With PBE, we obtain for NiCo3Si8 (No. 47) (+3% [001] uniaxial strain, lateral dimensions fixed) an avg. NN distance rNN of 2.335 Å, a minimum distance from Co to its nearest neighbors of 2.330 Å and a maximum first-shell Co–neighbour separation r_max of 2.369 Å. With MACE-MPA-0 (machine-learned potential), we obtain for NiIrMnNb (No. 25) (-0.5% uniaxial strain parallel to [100]) an energy difference ΔE with respect to the unstrained lattice of 0.225 meV per atom and a uniaxial tensile stress (negative in compression) of -1.001 GPa. Calculations on B4Ge (No. 166) with MACE-MPA-0 (machine-learned potential) (remark: without LO-TO splitting) yield a highest optical phonon frequency at Γ of 776 cm⁻¹. With PBEsol, we obtain for MnRuPt3Ni3 (P4mm) (+3% biaxial strain in the (001) plane) a net magnetization of 0.98 μB per atom. With PBE, we obtain for Nb2CP (P3m1) a N(E) within ~0.2 eV of EF of 0.625 states/eV per atom, an avg. Fermi velocity vF of 3.681 10⁵ m/s, an intraband plasma frequency ωp (isotropic average) of 4.059 eV, a basal-plane Drude plasma energy ħω_p of 2.975 eV, an intraband plasma energy for polarisation parallel to the c axis of 5.632 eV and a directionally averaged resistivity–mean free path product of 12.37 10⁻¹⁶ Ω m². Calculations on WHfO4 (No. 7) ((001)-plane biaxial strain: -0.5%) with PBE yield a maximum first-shell W–neighbour separation r_max of 2.191 Å and a perpendicular strain ε⊥ along the (001) normal of 0.501 %. Calculations on B6O (R-3m) (+1.6% uniaxial strain along [1-100]) with r²SCAN+rVV10 yield a volume per atom of 7.4 Å^3/atom. Experiment gives unstrained B6O (R-3m) a volume of 7.34 Å³/atom (diffraction). Calculations on Sb4S3Te3 (No. 12) with MACE-MPA-0+D3(BJ) (machine-learned potential) (remark: without LO-TO splitting) yield a highest optical phonon frequency at Γ of 238 cm⁻¹.